Simulation summary

Mn3CoNi4 (Cmmm), +1.6% biaxial strain in the (001) plane, other dimensions held by MEAM (force field) (remark: doubtful: it relaxed to a cell whose proportions differ from the given one's by over 8%) → energy relative to the unstrained structure 6.895 meV/atom, average in-plane stress (tensile positive) 5.756 GPa
ordered W0.5Mo0.5Te2 (P-6m2), +1.6% biaxial strain in the (0001) plane by GW (G0W0 from PBE) → computed band gap 0.95 eV
Ta4VN5 (P-6m2) by SCAN → electronic density of states near the Fermi level (within about 0.2 eV) 0.051 states/eV per atom
alpha-PbO (P4/nmm), -0.5% biaxial strain in the (001) plane by PBE+D3(BJ) → a-axis lattice constant 4.011 Å, lattice parameter c 5.011 Å, mass per unit volume 9.197 g/cm3, mean nearest-neighbour distance 2.334 Å, shortest Pb–X distance (X in the first shell) 2.334 Å, largest Pb–ligand distance in the first coordination shell 2.334 Å [observed: unstrained PbO (litharge, P4/nmm): density 9.334 g/cm³ (300 K, X-ray cell volume); unstrained PbO (tetragonal, P4/nmm): a = 3.976, c = 5.023 Å]
Pb2ZrTiO6 (I4/m) by PET-OMat-S (machine-learned potential) → mean atomic volume 13.5 Å³/atom
AgAuNi2In8 (P422) by PET-OMat-S (machine-learned potential) → bulk modulus B 66 GPa
BaSrMg4Bi4 (P-3m1), +2.4% uniaxial strain along [1-100], other dimensions held by MACE-MPA-0+D3(BJ) (machine-learned potential) → energy relative to the unstrained structure 3.948 meV/atom, longitudinal stress in uniaxial tension (+) or compression (−) 1.598 GPa
Ga3N2P (P3m1), +2.4% biaxial strain in the (0001) plane, other dimensions held by PBEsol → electronic density of states near the Fermi level (within about 0.4 eV) 0.051 states/eV per atom, energy relative to the unstrained structure 13.19 meV/atom, average in-plane stress (tensile positive) 6.545 GPa
SnSi7 (Amm2), on the lattice of GeSi7 by PET-OMat-S (machine-learned potential) → isotropic shear modulus μ (Hill approximation) 49.56 GPa, polycrystalline Young's modulus (Hill) 127.4 GPa, VRH Poisson's ratio 0.285, polycrystalline P-wave velocity 7.236 km s⁻¹, transverse acoustic velocity vT in polycrystalline form 3.966 km s⁻¹, θD from the mean sound velocity 478.9 K
alpha-ZrSi (Pnma) by SevenNet-l3i5 (machine-learned potential) → bulk modulus B 134 GPa
MnFeNi2 (Pmmm), -1.2% biaxial strain in the (001) plane by PBEsol → mean atomic volume 10.6 Å³/atom
Nb3Te4 (P63/m) by r²SCAN → a-axis lattice constant 10.80 Å, lattice parameter c 3.663 Å, mass per unit volume 7.078 g/cm3, mean nearest-neighbour distance 2.804 Å [observed: a = 10.671, c = 3.647 Å]
CaAl2 (P6/mmm), started as P6/mmm by PET-MAD-S 1.6 (machine-learned potential) → mean atomic volume 22.5 Å³/atom [observed: CaAl2 (Fd-3m): volume 21.49 Å³/atom (diffraction)]
TiMn2NbO8 (Cmmm) by PET-OMat-S (machine-learned potential) (remark: not the ground state; without LO-TO splitting) → maximum zone-center phonon frequency (no LO-TO splitting) 741 cm⁻¹
PbMgFeH6 (F-43m), at 4 GPa by revPBE → mean atomic volume 9.2 Å³/atom
Ga3P2As (Imm2), +2.4% uniaxial strain along [001] by PBEsol+SOC → directionally averaged hole effective mass (harmonic mean) 0.132 m_e
Eu2NiGa10 (I4/mmm) by PBE+U → largest local magnetic moment (spin contribution) 6.730 μB
ordered W0.5Mo0.5Se0.5Te1.5 (P3m1), +1.2% biaxial strain in the (0001) plane by rev-vdW-DF2 → mean atomic volume 24.7 Å³/atom
ordered In0.75Ga0.25P (P-43m) by PET-OMat-S (machine-learned potential) → isotropic shear modulus μ (Hill approximation) 33.57 GPa, polycrystalline Young's modulus (Hill) 85.43 GPa, single-crystal elastic constant C11 92.25 GPa, single-crystal elastic constant C12 47.78 GPa, single-crystal elastic constant C44 44.25 GPa, VRH Poisson's ratio 0.273
ZnSiO3 (C2/m) by PBE+D3(BJ) → computed band gap 3.03 eV
Cr2Te3 (R-3), +2.4% uniaxial strain along [0001] by LDA → mean strain normal to the load axis -0.726 %
chalcopyrite ZnSnAs2 (I-42d), at 3 GPa by PBE → mean atomic volume 25.0 Å³/atom [observed: ZnSnAs2 (I-42d) at ambient pressure: volume 25.04 Å³/atom (diffraction)]
SrBi2TiO6 (R32) by BLYP (remark: without LO-TO splitting) → maximum zone-center phonon frequency (no LO-TO splitting) 689 cm⁻¹
L10 FePd (P4/mmm), no spin by PBEsol → a-axis lattice constant 2.602 Å, lattice parameter c 3.632 Å, mass per unit volume 10.96 g/cm3, mean nearest-neighbour distance 2.585 Å [observed: FePd (L1_0, P4/mmm): a = 2.73, c = 3.73 Å (small primitive tetragonal cell)]
ZnTe (P63mc), -0.75% uniaxial strain along [11-20] by PBE → mean atomic volume 30.5 Å³/atom [observed: unstrained ZnTe (F-43m): volume 28.08 Å³/atom (diffraction)]
anatase-type ZrO2 by revTPSS → mean atomic volume 14.5 Å³/atom [observed: ZrO2 (P21/c): volume 11.88 Å³/atom (diffraction)]
CrMnNi2As2 (P-62m), +1% biaxial strain in the (0001) plane by PBEsol → a-axis lattice constant 6.157 Å, lattice parameter c 7.060 Å, mass per unit volume 8.041 g/cm3, mean nearest-neighbour distance 2.386 Å, shortest Mn–X distance (X in the first shell) 2.501 Å, largest Mn–ligand distance in the first coordination shell 2.800 Å
ordered Sn0.5Ge0.5Te2, two-dimensional (2D) nanosheet by PET-MAD-S 1.6 (machine-learned potential) → average two-dimensional elastic modulus E2D 23.60 N/m
wurtzite BeO (P63mc), -0.8% uniaxial strain along [0001] by HSE06@PBE → computed Eg^dir 9.537 eV [observed: unstrained BeO (wurtzite, P63mc): band gap 10.6 eV]
CuS (P6_3mc) by PBE → bulk modulus B 76 GPa
PbSnBr6 (P312) by SevenNet-l3i5+D3(BJ) (machine-learned potential) → bulk modulus B 10 GPa
ordered PbGe0.5Si0.5 (R3m) by PET-OMat-S (machine-learned potential) → single-crystal elastic constant C44 22.25 GPa